r2SCAN meta-GGA gives Li2AgSb [F-43m] a formation energy of -0.5 eV/atom. a learned potential, harmonic, on a structure that the potential relaxed and DFT didn't predicts that Ga2MoO6 [P42/mnm] has a MLIP-predicted lowest ω_opt(Γ) (< 0 if imaginary) of -59 cm-1, a highest Γ-point phonon frequency without LO-TO splitting (machine-learning potential) of 859 cm-1, a lowest phonon frequency at cell-doubling wavevectors from a machine-learning potential (negative if imaginary) of -70 cm-1, a most negative phonon frequency (MLIP, 0 if no imaginary modes) of -70 cm-1 and a phonon ω_max (MLIP) of 859 cm-1. phonons alone in r2SCAN, at 300 K predicts that TiZn₃Si [P4/nmm, tetragonal] (spin-orbit: if heavy) has a ρph(300 K) from r2SCAN with any SOC correction of 25.75 uOhm cm and a conduction-electron mean free path at 300 K calculated with r2SCAN plus any correction for spin-orbit interaction of 7.1 nm. strained cells' levels (r2SCAN, without spin-orbit coupling) predicts that ordered SnTe₀.₂S₀.₈ [Cmc2₁, orthorhombic] (temperature: 600, bands: hse06, carriers: holes, doping: 19) has a deformation potential constant for holes of 2.5 eV. r2SCAN's bands fitted to HSE06's (with spin-orbit coupling) predicts that Cs₂PdC₂ [P3̄m1, trigonal] (temperature: 600, bands: hse06, carriers: electrons, doping: 19) has a HSE06+SOC band gap of the bands used of 2.49 eV. PBE0 gives RbTlEr₄Ta₂W₄O₂₄ [P2, monoclinic] (remark: 4f moments left out) a net magnetization of 0.0 Bohr magnetons per atom. r2SCAN meta-GGA gives TaTcSi [Ima2, orthorhombic] a mass density of 11.51 g/cm^3, a signed distance to the hull of all other phases (positive above) of -70 meV per atom, a cohesive energy of 6.96 eV/atom and a DOS at EF of 0.31 per eV per atom. Boltzmann equation in PET-MAD, on a structure that the potential relaxed and DFT didn't predicts that BaB₄S₇ [Pmn2₁, orthorhombic] (temperature: 300) has a mean phonon thermal conductivity κph at 300 K from the Peierls-Boltzmann equation with a learned interatomic potential of 5.53 W m⁻¹ K⁻¹, a largest eigenvalue of the κl tensor at 300 K (MLIP + BTE) of 6.35 W m⁻¹ K⁻¹, a κL along the lowest-κ direction at 300 K (MLIP, BTE) of 4.28 W m⁻¹ K⁻¹, a ratio of maximum to minimum directional lattice thermal conductivity at 300 K from the Boltzmann transport equation with a machine learning interatomic potential of 1.48, a direction-averaged LTC in the isotopically pure limit at 300 K (MLP-based phonon BTE) of 5.63 W m⁻¹ K⁻¹ and an average fractional linewidth Γ/ω at T = 300 K from the phonon BTE with an ML potential of 0.95 %. r2SCAN+rVV10 gives a SbTe(100) slab [Fm3̄m, cubic] a surface energy γ of 0.3 J/m^2. r2SCAN+U gives La2NiO4 [P42/ncm] a calculated Eg of 2.5 eV. Experimentally, La2NiO4 (K2NiF4 type) has a band gap of 4.0 eV (stoichiometric). r2SCAN meta-GGA predicts that Sc₇Al [P6̄m2, hexagonal] has a K0 of 60 GPa. r2SCAN meta-GGA gives B2 VMn a photon-energy span of the hyperbolic band of 0.00 eV, a chroma of 3, a L* of 74, a redness (a*) of 2, a CIELAB b* of -2 and a smallest principal value of ħω_p of 4.74 eV. time-dependent r2SCAN predicts that AlS [Pnnm, orthorhombic] has a main EELS peak energy (TDDFT) of 17.3 eV. r2SCAN meta-GGA predicts that a B2 MgAg(211) slab has a work function Φ of 3.7 eV. the Boltzmann equation for a metal (r2SCAN, scaled by Ziman's formula, with PBEsol's spin-orbit correction) predicts that ZrGeSb [P4/nmm, tetragonal] (spin-orbit: if heavy) has a ρph(77 K) from Ziman's formula (r2SCAN, with any SOC correction) of 3.71 uOhm cm. r2SCAN+rVV10 predicts that LaIr₄Sn₃Sb₉ [R3, rhombohedral] has a mean atomic volume of 24 Å^3/atom. r2SCAN+rVV10 predicts that Ba₃NiO₄ [I4/mmm, tetragonal] has a mean atomic volume of 17 Å^3/atom. r2SCAN meta-GGA predicts that AlIr₂O₆ [P4₂/mnm, tetragonal] has a shear modulus G of 125 GPa and a modulus of elasticity of 325 GPa. r2SCAN meta-GGA predicts that Rh₁₂Ag₃In₁₄ [P3̄m1, trigonal] has a net magnetization of 0.0 Bohr magnetons per atom. r2SCAN meta-GGA predicts that a Ta₃Cu(221) slab [Pm3̄n, cubic] has a surface energy γ of 2.4 J/m^2. r2SCAN meta-GGA gives BaGaO3 [Cmcm] a net magnetization of 0.0 Bohr magnetons per atom. r2SCAN+U gives CaBiFeTiO₆ [R3, rhombohedral] a formation energy of -2.5 eV/atom. r2SCAN meta-GGA gives a Ca₂SmTaO₆(100) slab [P2₁, monoclinic] a surface energy γ of 1.3 J/m^2. QSGW gives BOF [Pca2₁, orthorhombic] a calculated Eg of 15.0 eV. r2SCAN meta-GGA gives Ga₉Al₃O₁₇ [R3m, rhombohedral] a net magnetization of 0.0 Bohr magnetons per atom. r2SCAN meta-GGA gives CsNi₂P₂ [I4/mmm, tetragonal] a shear modulus G of 29 GPa and a modulus of elasticity of 72 GPa. r2SCAN's bands fitted to HSE06's (with spin-orbit coupling) predicts that MgHg₂S₃ [Imm2, orthorhombic] has a HSE06+SOC band gap of the bands used of 1.53 eV. r2SCAN meta-GGA gives BaMg4Cd2 [P42/mnm] a mean atomic volume of 27 Å^3/atom. HSE06 hybrid DFT predicts that Tm₂O₃ [R3̄c, rhombohedral] (remark: 4f levels left out) has a calculated Eg (direct) of 6.21 eV. When Tm2O3 (Ia-3) is measured, the band gap is 5.4 eV (optical edge). HSE06 hybrid DFT gives ordered MgIn₂GeAs₀.₅P₃.₅ [Cm, monoclinic] a calculated Eg of 1.9 eV. r2SCAN meta-GGA gives Mg₂GeO₄ [I4̄2d, tetragonal] (temperature: 300) a LTC in the direction of easiest heat flow at 300 K from the phonon Boltzmann equation at the r2SCAN level of 14.88 W m⁻¹ K⁻¹, a Tr(κL)/3 of the isotopically pure material at 300 K (BTE, r2SCAN functional) of 14.98 W m⁻¹ K⁻¹, a 4-phonon to total scattering rate ratio for heat-carrying modes (phonon BTE, r2SCAN, 300 K) of 4.0 %, a phonon mean free path at 50% cumulative lattice thermal conductivity at 300 K (BTE, r2SCAN) of 32.1 nm, a phononic thermal conductivity κph parallel to the crystallographic a axis at 300 K from the BTE at the r2SCAN level of 14.53 W m⁻¹ K⁻¹ and a κ_lat,b (300 K, BTE, r2SCAN) of 14.53 W m⁻¹ K⁻¹. r2SCAN meta-GGA gives a Nb₅Se₄(120) slab [I4/m, tetragonal] (remark: perhaps lowered by a distortion) a surface energy γ of 0.7 J/m^2.